Calculated properties

LiAuH2 in R-3m, No. 166, uniaxial strain ∥ [11-20]: -1% | HSE (remark: without LO-TO splitting) | top zone-centre optical mode: 2038 cm^-1
Heusler TaCo2Al, uniaxial strain ∥ [110]: -2.25% | SevenNet-0 (machine-learned potential) (remark: without LO-TO splitting) | top zone-centre optical mode: 244 cm^-1
LaCu2Zn2 in I4/mmm, No. 139 | GGA-PBEsol (remark: without LO-TO splitting) | top zone-centre optical mode: 203 cm^-1
Sn3Se4Te2 in P3m1, No. 156, pressurized to 2 GPa | r2SCAN+D3(BJ) (remark: without LO-TO splitting) | top zone-centre optical mode: 246 cm^-1
Zr4CuZn in P4/mmm | GGA-PBEsol (remark: without LO-TO splitting) | top zone-centre optical mode: 206 cm^-1
Ti2V2CN3 in Cmmm, No. 65 | HSE (remark: without LO-TO splitting) | top zone-centre optical mode: 769 cm^-1
Y2S3 in Fddd, No. 70 | r²SCAN (remark: without LO-TO splitting) | top zone-centre optical mode: 330 cm^-1
ZrSeTe in C2/m, No. 12, uniaxial strain ∥ [100]: +0.8% | rVV10 (remark: without LO-TO splitting) | top zone-centre optical mode: 222 cm^-1
GaB2 in P6/mmm, No. 191, same cell size and shape as AlB2 | PET-OMat-S (machine-learned potential) (remark: without LO-TO splitting) | top zone-centre optical mode: 913 cm^-1
ordered Ga0.75Al0.25P0.75Sb0.25 in Amm2, No. 38, same cell size and shape as Ga3AlAs3Sb | MACE-MPA-0 (machine-learned potential) (remark: without LO-TO splitting) | top zone-centre optical mode: 331 cm^-1
Mg2Pd2Al in Immm, +0.5% uniaxial strain along [001] | GGA-PBEsol (remark: without LO-TO splitting) | top zone-centre optical mode: 376 cm^-1
Mg2HgZn2Te5 in R3m | HSE (remark: without LO-TO splitting) | top zone-centre optical mode: 283 cm^-1
Hg2Cd2Se3Te in Pm, +0.75% biaxial strain in the (100) plane | r²SCAN (remark: without LO-TO splitting) | top zone-centre optical mode: 181 cm^-1
Ta2W2Mo in I4mm, No. 107, [100] axis strained by +3%, remaining dimensions unchanged | GGA-PBEsol (remark: without LO-TO splitting) | top zone-centre optical mode: 237 cm^-1
ordered Rb0.5Li0.5I in Cmcm, No. 63 | GGA-PBEsol (remark: without LO-TO splitting) | top zone-centre optical mode: 318 cm^-1
CdNbPd2 in P4/mmm, No. 123 | HSE (remark: without LO-TO splitting) | top zone-centre optical mode: 219 cm^-1
InGa2Al3As6 in P3m1, +4.5% biaxial strain in the (0001) plane, other dimensions held | PET-OMAD-S+D3(BJ) (machine-learned potential) (remark: without LO-TO splitting) | top zone-centre optical mode: 347 cm^-1
Al2NP in P3m1, No. 156 | r²SCAN (remark: without LO-TO splitting) | top zone-centre optical mode: 665 cm^-1
ordered BeZn0.5Cd0.5Se2 in Pc, No. 7 | HSE (remark: without LO-TO splitting) | top zone-centre optical mode: 514 cm^-1
TiMnAu4 in C2/m, No. 12 | HSE (remark: without LO-TO splitting) | top zone-centre optical mode: 238 cm^-1
ZrTe2 in R-3m, No. 166 | BEEF-vdW (remark: without LO-TO splitting) | top zone-centre optical mode: 203 cm^-1
Al3PAs2 in P3m1, No. 156, pressurized to 6 GPa | r²SCAN (remark: without LO-TO splitting) | top zone-centre optical mode: 469 cm^-1
AlBN2 in R3m, -0.75% uniaxial strain along [0001] | r²SCAN (remark: without LO-TO splitting) | top zone-centre optical mode: 1179 cm^-1
AlN, uniaxial strain ∥ [0001]: +1% | GGA-PBEsol (remark: without LO-TO splitting) | top zone-centre optical mode: 705 cm^-1; vs measured: AlN (F-43m): highest zone-centre phonon 646 cm⁻¹ (film, infrared spectroscopic ellipsometry)